1. MoPAs (Cm), +2.4% [100] uniaxial strain: DFT (r2SCAN) calculated E_g 0.00 eV
2. rock-salt BaS (Fm-3m): PET-MAD-S 1.6+D3(BJ) (machine-learned potential) (remark: without LO-TO splitting) highest optical phonon frequency at Γ 157 cm-1; vs measured: highest zone-centre phonon 150 cm⁻¹ (infrared reflection TO mode)
3. cobalt silver aluminum antimonide CoAgAlSb (Pmn2₁): PET-OMat-S (machine-learned potential) (remark: without LO-TO splitting) highest optical phonon frequency at Γ 321 cm-1
4. Ti₃VC₂N₂ (Cm), -2.4% isotropic strain within the (001) plane: PET-MAD-S 1.6 (machine-learned potential) E_strain 20.39 meV atom⁻¹, average in-plane stress (tensile positive) -14.65 GPa